r2SCAN predicts that Sc4InAlN6 (space group Cm) has a computed max. energy gap near E_F of 1.357 eV and a computed HOMO-LUMO energy gap ΔE_HL of 1.357 eV.
PBE predicts that a neutral sulfur-site vacancy in Cd₂SSe (space group P3m1, No. 156) (36-atom cell) has a computed max. energy gap near E_F of 1.290 eV and a computed HOMO-LUMO energy gap ΔE_HL of 1.290 eV.
HSE06@PBE gives thallium indium disulfide-II a computed max. energy gap near E_F of 1.035 eV and a computed HOMO-LUMO energy gap ΔE_HL of 1.035 eV. When TlInS2 (monoclinic layered, C2/c) is measured, the band gap is 2.23 eV (300 K, optical measurements).
PBEsol gives SnSi₄Ge₅ (space group I-4, No. 82) a computed max. energy gap near E_F of 0.457 eV and a computed HOMO-LUMO energy gap ΔE_HL of 0.457 eV.
r2SCAN gives a neutral oxygen-site vacancy (next to 2 Zr) in Ba₂ZrTiO₆ (space group Cm, No. 8) (30-atom cell) (remark: doubtful: the moment doesn't fit the electron count, so bands are partly filled on this k-mesh) a computed max. energy gap near E_F of 1.725 eV and a computed HOMO-LUMO energy gap ΔE_HL of 0.000 eV. Experimentally, undoped Ba2ZrTiO6 (alloy, Pm-3m) has a band gap of 3.3 eV (diffuse reflectance).
HSE06 gives neutral selenium on the sulfur site in WSSe (space group P-6m2, No. 187) (24-atom cell) (remark: doubtful: the step to a band edge, which was taken from another method's bands, may not hold here) a computed max. energy gap near E_F of 1.488 eV and a computed HOMO-LUMO energy gap ΔE_HL of 1.488 eV. Measurements on WSSe (P3m1) find an optical gap of 1.89 eV (film, 1 layer, 4 K, reflectance contrast and photoluminescence).
HSE06 predicts that a neutral S vacancy in wurtzite CdS (space group P63mc) (under -1.6% of biaxial strain in the (0001) plane, 36-atom cell) has a computed max. energy gap near E_F of 2.643 eV and a computed HOMO-LUMO energy gap ΔE_HL of 2.643 eV. Experimentally, undoped CdS (wurtzite, P63mc) has a band gap of 2.5 eV.
PBE+D3 predicts that wurtzite zinc oxide has a computed max. energy gap near E_F of 0.791 eV and a computed HOMO-LUMO energy gap ΔE_HL of 0.791 eV. In the lab, ZnO (P63mc) shows a band gap of 3.2 eV (wurtzite).
PBE predicts that a gallium substitutional on mercury in cinnabar-type mercury telluride (1 in 12) has a computed max. energy gap near E_F of 0.238 eV and a computed HOMO-LUMO energy gap ΔE_HL of 0.000 eV. When undoped HgTe (zincblende, F-43m) is measured, the band gap is 0.0 eV (298 K, zero-gap, direct).
r2SCAN gives CdZn₃O₄ (space group P3m1, No. 156) a computed max. energy gap near E_F of 0.549 eV and a computed HOMO-LUMO energy gap ΔE_HL of 0.549 eV. In experiments on CdZn3O4 (alloy, P63mc), the band gap is 2.46 eV (film, near-band-edge luminescence).
PBE gives a hafnium substitutional on tantalum in TaNbO₅ (space group Pm, No. 6) (1 in 4) a computed max. energy gap near E_F of 1.801 eV and a computed HOMO-LUMO energy gap ΔE_HL of 0.000 eV.
PBEsol0 gives InGa₃N₄ (space group P3m1, No. 156) a computed max. energy gap near E_F of 2.611 eV and a computed HOMO-LUMO energy gap ΔE_HL of 2.611 eV. When InGa3N4 (alloy, P63mc) is measured, the band gap is 2.55 eV (film, 105 nm, 295 K, optical transmission).
PBE+D3(BJ) predicts that a phosphorus substitutional on nitrogen in wurtzite gallium nitride (1 in 18) has a computed max. energy gap near E_F of 1.396 eV and a computed HOMO-LUMO energy gap ΔE_HL of 1.396 eV. Experiment gives undoped GaN (P63mc) a band gap of 3.4 eV (bulk).
HSE06@PBE predicts that neutral tellurium on the selenium site (next to 3 Bi and 3 Sb) in a sheet of Bi₂Sb₂Se₃Te₃ (20-atom cell) has a computed max. energy gap near E_F of 1.246 eV and a computed HOMO-LUMO energy gap ΔE_HL of 1.246 eV.
HSE06 predicts that WMoO₆ (space group P4/n, No. 85) has a computed max. energy gap near E_F of 1.472 eV and a computed HOMO-LUMO energy gap ΔE_HL of 1.472 eV.
PBEsol predicts that a neutral Li interstitial in alpha-quartz SiO2 (space group P3221) (27-atom cell) has a computed max. energy gap near E_F of 5.484 eV and a computed HOMO-LUMO energy gap ΔE_HL of 0.000 eV. Experiment gives undoped SiO2 (hexagonal, P3121) a band gap of 8.9 eV (direct).
B3LYP+D3(BJ)-ATM predicts that Zr₃N₄ (zirconium(IV) nitride) (space group I4₁/amd, No. 141) has a computed max. energy gap near E_F of 2.045 eV and a computed HOMO-LUMO energy gap ΔE_HL of 2.045 eV. When Zr3N4 (cubic Th3P4 type, I-43d) is measured, the band gap is 1.6 eV (direct; spectroscopy combined with theory, soft X-ray spectroscopy).
HSE06 predicts that BaSr₂Ti₃O₉ (space group P-3m1, No. 164) has a computed max. energy gap near E_F of 3.201 eV and a computed HOMO-LUMO energy gap ΔE_HL of 3.201 eV.
PW91 predicts that Cu substituting for Mn in MnCl2 (space group Ccce) (1 in 8) has a computed max. energy gap near E_F of 2.067 eV and a computed HOMO-LUMO energy gap ΔE_HL of 0.000 eV.
mBJ predicts that Zr₃SiO₈ (space group Cmmm, No. 65) has a computed max. energy gap near E_F of 3.653 eV and a computed HOMO-LUMO energy gap ΔE_HL of 3.653 eV.
PBEsol predicts that a neutral nitrogen-site vacancy (next to 1 Ga and 3 In) in In₂GaAlN₄ (space group Pm, No. 6) (32-atom cell) has a computed max. energy gap near E_F of 1.516 eV and a computed HOMO-LUMO energy gap ΔE_HL of 0.000 eV.
PBE predicts that Hf₂GeSiO₈ (space group I-4, No. 82) has a computed max. energy gap near E_F of 4.470 eV and a computed HOMO-LUMO energy gap ΔE_HL of 4.470 eV.
PBEsol gives ScIn₃O₆ (space group R3, No. 146) a computed max. energy gap near E_F of 2.113 eV and a computed HOMO-LUMO energy gap ΔE_HL of 2.113 eV.
r2SCANh gives KMgScN₂ (space group P-4m2, No. 115) a computed max. energy gap near E_F of 2.452 eV and a computed HOMO-LUMO energy gap ΔE_HL of 2.452 eV.